{"formula": "CuKHF₆", "sg": "P1, No. 1", "xc": "r²SCAN", "Cu NQCC (absolute value) [MHz]": 19.8, "highest-frequency Cu NQR line [MHz]": 9.91, "electric field gradient Vzz at H [×10²¹ V/m²]": 1.07, "asymmetry parameter of the electric field gradient at H": 0.22, "H NQCC (absolute value) [MHz]": 0.074, "highest-frequency H NQR line [MHz]": 0.060}
{"formula": "TaCr3Pt12", "sg": "P4/mmm", "xc": "r²SCAN", "DOS(EF) [per eV per atom]": 1.05}
{"formula": "Mg₂BaGe₂", "sg": "I4/mmm, No. 139", "xc": "r²SCAN", "Ba 5d projected DOS at the Fermi level (states/eV per Ba atom)": 0.25, "Ge 4s projected DOS at the Fermi level (states/eV per Ge atom)": 0.026, "Ge 4p projected DOS at the Fermi level (states/eV per Ge atom)": 0.22}
{"formula": "C₁₆H₂₀N₁₀O₈Zn", "sg": "P1̄, No. 2", "xc": "r2SCAN+rVV10", "mean atomic volume [A^3/atom]": 10.4}
{"formula": "Pt₄TiCa₂Ge₃", "sg": "P4̄m2, No. 115", "xc": "r²SCAN", "minimum Pt–Ge interatomic distance [Å]": 2.45, "minimum Ti–Pt interatomic distance [Å]": 2.57, "minimum Ca–Ge interatomic distance [Å]": 3.11}
{"formula": "GaNpO₆H₂", "sg": "P1̄, No. 2", "xc": "r²SCAN", "energy above the ground-state hull [meV per atom]": 84, "energy of cohesion [eV/atom]": 4.85, "theoretical density [g/cm³]": 6.36, "spin-orbit-corrected formation energy per atom [eV/atom]": -1.986}
{"formula": "Sr₅P₃O₁₂Cl", "sg": "P6₃/m, No. 176", "xc": "HSE", "theoretical Eg (direct) [eV]": 7.03, "theoretical band gap including spin-orbit coupling [eV]": 6.92}
{"formula": "VTa₂B₆", "sg": "P6/mmm, No. 191", "xc": "r²SCAN", "avg. Bader charge (Ta) [e]": 1.54, "avg. Bader charge (V) [e]": 1.29, "avg. Bader charge (B) [e]": -0.73}
{"formula": "alpha-AgMgSb", "expt.": "band gap 0.16 eV (estimate from experiment)", "xc": "HSE", "theoretical Eg (direct) [eV]": 0.75, "theoretical band gap including spin-orbit coupling [eV]": 0.28, "theoretical direct gap Eg,dir with spin-orbit coupling included [eV]": 0.63}
{"formula": "Cs3Tb2YSe6", "sg": "C2/m", "xc": "r2SCAN+rVV10", "electron effective mass along the a axis [m_e]": 0.43, "conduction-band effective mass along b [m_e]": 0.43, "me* (⊥ ab) [m_e]": 0.57}
{"formula": "InNi₄Se₈", "sg": "F4̄3m, No. 216", "xc": "r²SCAN", "avg. Bader vol. (Ni) [Å³]": 10.9, "avg. Bader vol. (In) [Å³]": 21.0, "avg. Bader vol. (Se) [Å³]": 26.5}
{"formula": "Ir₅NbMg₂B₂", "sg": "P4/mbm, No. 127", "xc": "r²SCAN", "intensity reflection coefficient at 450 nm [%]": 48, "intensity reflection coefficient at 550 nm [%]": 48, "intensity reflection coefficient at 633 nm [%]": 50, "intensity reflection coefficient at 650 nm [%]": 50}
{"formula": "Cr₃Mn₅Li₃O₁₆", "sg": "Cm, No. 8", "xc": "r2SCAN+U", "avg. Bader charge (Li) [e]": 0.90, "avg. Bader charge (Mn) [e]": 1.99, "avg. Bader charge (Cr) [e]": 1.86, "avg. Bader charge (O) [e]": -1.14}
{"formula": "Cu₃CaRb₂F₁₂", "sg": "C2/m, No. 12", "xc": "r²SCAN", "electric field gradient Vzz at Rb [×10²¹ V/m²]": -1.14, "asymmetry parameter of the electric field gradient at Rb": 0.08, "Rb NQCC (absolute value) [MHz]": 3.67, "highest-frequency Rb NQR line [MHz]": 1.84, "electric field gradient Vzz at Ca [×10²¹ V/m²]": 4.29, "asymmetry parameter of the electric field gradient at Ca": 0.33}
{"formula": "CuY₃Te₂", "sg": "C2/m, No. 12", "xc": "HSE", "theoretical band gap Eg [eV]": 0.00}
{"formula": "Hg₃TlF₇", "sg": "C2/m, No. 12", "xc": "r²SCAN", "minimum Hg–F interatomic distance [Å]": 2.23, "minimum Tl–F interatomic distance [Å]": 2.62}
{"formula": "Y2MgIr", "sg": "P4/mmm", "xc": "r²SCAN", "heat of formation [eV/atom]": -0.52}
{"formula": "RaUP₂O₈", "sg": "C2/c, No. 15", "xc": "r2SCAN+U", "saturation magnetization [T]": 0.14}
{"formula": "Ba2RhCuN", "sg": "P4/mmm", "xc": "r2SCAN+rVV10", "C11 [GPa]": 104, "C12 [GPa]": 23.4, "C13 [GPa]": 27.2, "C33 [GPa]": 259, "C44 [GPa]": 17.4, "C66 [GPa]": 16.5}
{"formula": "Bi₄AuNi", "sg": "C2/c, No. 15", "xc": "r2SCAN+rVV10", "heat of formation [eV/atom]": 0.10}
{"formula": "Ag₂SrSi₂", "sg": "P4/nmm, No. 129", "xc": "r²SCAN", "ε″ (interband, 3 eV)": 7.5, "ε″ (interband, 5 eV)": 7.0}
{"formula": "Al₂Ru₃Ta", "sg": "P4/mmm, No. 123", "xc": "r²SCAN", "minimum Ru–Al interatomic distance [Å]": 2.59, "minimum Ta–Ru interatomic distance [Å]": 2.66}
{"formula": "TlNaFr₂F₆", "sg": "Fm3̄m, No. 225", "xc": "r2SCAN with spin–orbit coupling", "SOC-corrected r2SCAN band gap [eV]": 3.89}
{"formula": "Zr₂CrAg₂S₆", "sg": "P2/c, No. 13", "xc": "r²SCAN", "minimum Cr–S interatomic distance [Å]": 2.46, "minimum Zr–S interatomic distance [Å]": 2.55, "minimum Ag–S interatomic distance [Å]": 2.59}